DFT results

Task: estimate the r²SCAN+D3(BJ) result for C7H8O2Te [P-1] (at 2 GPa).
Answer: unit-cell parameter a 7.459 Å, b lattice parameter 7.751 Å, lattice parameter c 7.733 Å, mass per unit volume 2.474 g/cc, mean nearest-neighbor separation 1.200 Å and minimum first-shell coordination distance d_min of O 1.238 Å

As measured, Y2CI2 (P-3m1) has a = 3.922, c = 10.404 Å.
Task: estimate the r²SCAN+D3(BJ) result for Y2CI2 [P-3m1, trigonal].
Answer: unit-cell parameter a 3.856 Å, lattice parameter c 10.48 Å, mass per unit volume 5.458 g/cc and mean nearest-neighbor separation 2.788 Å

Task: estimate the r2SCAN result for NbRu4Al3 [Cmmm, orthorhombic].
Answer: unit-cell parameter a 6.030 Å, b lattice parameter 12.06 Å, lattice parameter c 3.060 Å, mass per unit volume 8.627 g/cc, mean nearest-neighbor separation 2.614 Å and minimum first-shell coordination distance d_min of Nb 2.659 Å

In the lab, Li3Tl (Fm-3m) shows a = 6.671 Å (Fe3Al type (D0_3)).
Q: What does PBEsol give for Li3Tl [Fm-3m, cubic]?
A: The unit-cell parameter a is 6.577 Å, the mass per unit volume is 5.257 g/cc and the mean nearest-neighbor separation is 2.848 Å.

Q: What does HSE06 give for Rb2Na2Pb4SbAs3 [Cm, monoclinic]?
A: The unit-cell parameter a is 25.54 Å, the b lattice parameter is 4.356 Å, the lattice parameter c is 7.537 Å, the mass per unit volume is 5.767 g/cc, the mean nearest-neighbor separation is 2.958 Å and the lattice angle β of the conventional cell is 107.0 degrees.

Q: What does r2SCAN give for BaCaCuZn4Ge3 [P-4m2]?
A: The unit-cell parameter a is 4.275 Å, the lattice parameter c is 21.59 Å, the mass per unit volume is 6.062 g/cc, the mean nearest-neighbor separation is 2.676 Å, the minimum first-shell coordination distance d_min of Zn is 2.446 Å and the d_max from Zn to its first coordination shell is 2.735 Å.

Task: estimate the PBEsol result for CrCo2Ge [P4/mmm, tetragonal] (under biaxial strain of -0.8% in the (110) plane).
Answer: unit-cell parameter a 3.932 Å, lattice parameter c 2.947 Å, mass per unit volume 8.841 g/cc, mean nearest-neighbor separation 2.457 Å, minimum first-shell coordination distance d_min of Co 2.457 Å and d_max from Co to its first coordination shell 2.947 Å

Task: estimate the r²SCAN+D3(BJ) result for Te2Se [P63mc, hexagonal] (initial structure: P63mc).
Answer: unit-cell parameter a 4.072 Å, lattice parameter c 12.67 Å, mass per unit volume 6.100 g/cc, mean nearest-neighbor separation 2.901 Å and shortest interatomic distance involving Te 2.848 Å

Task: estimate the r2SCAN result for PtPd2Al [Fmmm, orthorhombic].
Answer: unit-cell parameter a 7.566 Å, b lattice parameter 7.719 Å, lattice parameter c 8.035 Å, mass per unit volume 12.31 g/cc and mean nearest-neighbor separation 2.561 Å

Measurements on Mg2As2O7 (C2/m) find a = 6.567, b = 8.524, c = 4.739 Å (X-ray diffraction, on the paper's own axes) and a density of 3.982 g/cm³ (thortveitite type, directly measured density).
Q: What does r2SCAN give for thortveitite-type Mg2As2O7 [C2/m]?
A: The unit-cell parameter a is 6.530 Å, the b lattice parameter is 8.537 Å, the lattice parameter c is 4.783 Å, the mass per unit volume is 3.971 g/cc, the mean nearest-neighbor separation is 1.752 Å and the lattice angle β of the conventional cell is 103.2 degrees.

Task: estimate the r2SCAN result for B19 MoRh (uniaxial [100] strain of -2.4%).
Answer: unit-cell parameter a 4.302 Å, b lattice parameter 2.754 Å, lattice parameter c 4.857 Å, mass per unit volume 11.48 g/cc, mean nearest-neighbor separation 2.664 Å and minimum first-shell coordination distance d_min of Mo 2.664 Å

Task: estimate the r2SCAN result for Co3Pt2Pd2Ni [P-4m2, tetragonal].
Answer: unit-cell parameter a 3.827 Å, lattice parameter c 7.230 Å, mass per unit volume 13.15 g/cc and mean nearest-neighbor separation 2.627 Å